DFT results

| Compound | Symmetry | System | Theory | Result | observed |
|---|---|---|---|---|---|
| C54 TiSi2 | Fddd | +2.4% uniaxial strain along [100] | DFT-PBEsol | volume 14.0 Å³/atom | unstrained TiSi2 (Fddd): volume 14.14 Å³/atom (diffraction) |
| Ti₃WPt₂ | P4/mmm, tetragonal | - | DFT-PBEsol | bulk modulus 208 GPa | - |